- Li$_{2}$CoO$_{3}$ (C2/m): r²SCAN+U computed energy gap 1.56 eV
- CrPd12Au3 (P4/mmm): r2SCAN computed energy gap 0.00 eV
- Sc$_{4}$CoIr$_{2}$ (R$\bar{3}$m): r2SCAN computed energy gap 0.00 eV
- PtH$_{14}$C$_{10}$O$_{4}$ (P$\bar{1}$): HSE06 computed energy gap 3.51 eV
- La2Ir3CuGe4 (P-4m2): r2SCAN computed energy gap 0.00 eV
- Y2CSe (R-3m): HSE06 computed energy gap 0.37 eV
- Sr$_{4}$Fe$_{3}$O$_{10}$ (P$\bar{1}$): HSE06 computed energy gap 0.86 eV
- CaHAsO$_{4}$·H$_{2}$O (Pbcn): HSE06 computed energy gap 6.28 eV
- Na$_{2}$BaNpCl$_{8}$ (P2/m): HSE06 computed energy gap 2.57 eV
- BaSiF$_{6}$ (Fm$\bar{3}$m): HSE06 computed energy gap 9.05 eV
- VCr$_{3}$Al$_{2}$ (P4mm): HSE06 computed energy gap 0.00 eV
- Na$_{2}$Ca$_{3}$Br$_{6}$Cl$_{2}$ (R$\bar{3}$m): HSE06 computed energy gap 5.90 eV
- BiInS (Pnma): HSE06 computed energy gap 1.02 eV
- MgGeN2 (I-42d): GW (G₀W₀@r²SCAN) computed energy gap 4.43 eV; vs measured: MgGeN2 (Pna21): band gap = 4.28 eV (film, optical transmittance)
- Mg$_{4}$HgS$_{5}$ (R3m): HSE06 computed energy gap 2.28 eV
- YbPdAs (P$\bar{6}$2m): r2SCAN computed energy gap 0.00 eV